Computed values

DFT (r2SCAN) run on FeBeSi (I4mm) finished: theoretical density = 5.40 g cm⁻³, cohesive energy per atom = 4.63 eV atom⁻¹ [experiment: FeBeSi (Γ): density = 5.13 g/cm³]
r2SCAN+U run on LiCrMo2O8 (P1) finished: largest site-resolved magnetic moment = 2.40 Bohr magnetons, saturation magnetisation μ_0M_s = 0.00 T, magnetic energy difference ΔE = E_other − EFM (lowest-energy other order) = -5 meV per magnetic atom [experiment: LiCrMo2O8 (P-1): ordered moment = 2.3 μB (for Cr, low-temperature neutron diffraction)]
DFT (r2SCAN) run on Na2PbI4 (I4/mmm) finished: formation energy from the elements = -1.16 eV atom⁻¹
DFT (PBE) run on LuMgIrPd (F-43m) finished: volume = 17.8 Å³ per atom
DFT (PBE) run on LuCu3S3 (C2/m) finished: net magnetization = 0.00 μ_B/atom
r2SCAN+rVV10 run on BaOs2As2 (I4/mmm) finished: formation energy from the elements = -0.46 eV atom⁻¹
DFT (r2SCAN) run on LaTi2Ga4 (I4/mmm) finished: net magnetization = 0.00 μ_B/atom
r2SCAN+U run on PbFeO3 (Pnma) finished: theoretical density = 8.68 g cm⁻³, decomposition energy ΔEd (compound minus competing phases) = 110 meV/atom, DOS at the Fermi level = 0.32 per eV per atom